GGA-PBE predicts that Co3Ge2 [No. 187] has a formation energy per atom of -0.1 eV atom⁻¹.
SevenNet-l3i5 (machine-learned potential) gives Pb4Al2TaNbO12 [No. 139] a formation energy per atom of -2.1 eV atom⁻¹.
GGA-PBE gives Ni4GeSi3 [Pm] (remark: doubtful: it includes the strain energy of another functional's geometry) a formation energy per atom of -0.4 eV atom⁻¹.
MACE-MPA-0 (machine-learned potential) gives Mn3Pt [P63/mmc] a formation energy per atom of -0.2 eV atom⁻¹.
GGA-PBE predicts that Ga2PSb [P3m1] (remark: doubtful: it includes the strain energy of another functional's geometry) has a formation energy per atom of -0.2 eV atom⁻¹.
MACE-MPA-0 (machine-learned potential) gives Al2CS [No. 160] a formation energy per atom of 0.0 eV atom⁻¹.
rVV10 gives Zr2SnMoTe8 [P2/m] (remark: not the ground state) a formation energy per atom of -0.4 eV atom⁻¹.
PBE+D2 predicts that NbS2 [No. 164] (remark: doubtful: it includes the strain energy of another functional's geometry) has a formation energy per atom of -1.1 eV atom⁻¹. As measured, NbS2 (phase not stated) has a formation enthalpy of -356 kJ/mol (298.15 K).
r²SCAN gives HfNi4As2 [No. 136] a formation energy per atom of -0.5 eV atom⁻¹.
MACE-MPA-0+D3(BJ) (machine-learned potential) predicts that Zn4Sn2SiGeO12 [R3] has a formation energy per atom of -1.9 eV atom⁻¹.
GGA-PBE predicts that RuNiGe2 [No. 4] has a formation energy per atom of -0.2 eV atom⁻¹.
GGA-PBE predicts that SnPbSi2Ge4 [No. 82] has a formation energy per atom of 0.1 eV atom⁻¹.
PET-OMat-S (machine-learned potential) predicts that a sheet of orthorhombic PdS2 [No. 61] (1 monolayer) (remark: doubtful: it includes the strain energy of another functional's geometry) has a formation energy per atom of -0.3 eV atom⁻¹.
PET-MAD-S 1.6 (machine-learned potential) gives In2AlPAs2 [No. 6] a formation energy per atom of -0.4 eV atom⁻¹.
LDA gives Li2Si2O5 [No. 37] a formation energy per atom of -3.0 eV atom⁻¹. Experimentally, it has a formation enthalpy of -602.5 kcal/mol (298 K, crystalline, from the elements).
SevenNet-0 (machine-learned potential) gives Y2Hf2O7 [No. 12] a formation energy per atom of -3.5 eV atom⁻¹.
GGA-PBEsol predicts that Al5InP6 [No. 8] has a formation energy per atom of -0.5 eV atom⁻¹.
GGA-PBEsol gives GaAl3Sb3As [Amm2] a formation energy per atom of -0.1 eV atom⁻¹.
GGA-PBE predicts that θ-Al2O3 (remark: doubtful: it includes the strain energy of another functional's geometry) has a formation energy per atom of -2.9 eV atom⁻¹. As measured, Al2O3 (phase not stated) has a formation enthalpy of -1676 kJ/mol, or -3.474 eV/atom (298.15 K).
SevenNet-0 (machine-learned potential) predicts that TiGe3O8 [No. 71] has a formation energy per atom of -2.0 eV atom⁻¹.
GGA-PBE gives TaNb2C3 [Immm] a formation energy per atom of -0.6 eV atom⁻¹.
r2SCAN+rVV10 gives Na2BaMgP2O8 [No. 147] (remark: doubtful: it includes the strain energy of another functional's geometry) a formation energy per atom of -2.9 eV atom⁻¹.
GGA-PBE predicts that GaAlSbAs [No. 6] has a formation energy per atom of -0.3 eV atom⁻¹.
LDA gives In2Ga3As3Sb2 [No. 160] a formation energy per atom of -0.1 eV atom⁻¹.
LDA predicts that Nb8As5P3 [No. 1] (remark: doubtful: it includes the strain energy of another functional's geometry) has a formation energy per atom of -0.9 eV atom⁻¹.
PW91 predicts that CoNiSi4 [P4/mmm] (remark: doubtful: it includes the strain energy of another functional's geometry) has a formation energy per atom of -0.4 eV atom⁻¹.
r²SCAN predicts that Hf2Ti2NbN5 [No. 44] has a formation energy per atom of -1.7 eV atom⁻¹.
MACE-MPA-0 (machine-learned potential) predicts that wurtzite BN has a formation energy per atom of -1.2 eV atom⁻¹. In experiments on BN (P63mc), the formation enthalpy is -263.2 kJ/mol (powder, 298.15 K, fluorine bomb calorimetry).
GGA-PBE predicts that a sheet of In3AlGa2Se6 has a formation energy per atom of -0.6 eV atom⁻¹.
optB88-vdW predicts that SnGeSe3S [No. 6] has a formation energy per atom of -0.3 eV atom⁻¹.
PBE+D3(BJ) predicts that Bi2Sb2Se3STe2 [No. 6] has a formation energy per atom of -0.3 eV atom⁻¹.
PBE+D3(BJ) predicts that a sheet of Bi2Sb2SeTe5 [No. 6] (1 monolayer) has a formation energy per atom of -0.1 eV atom⁻¹.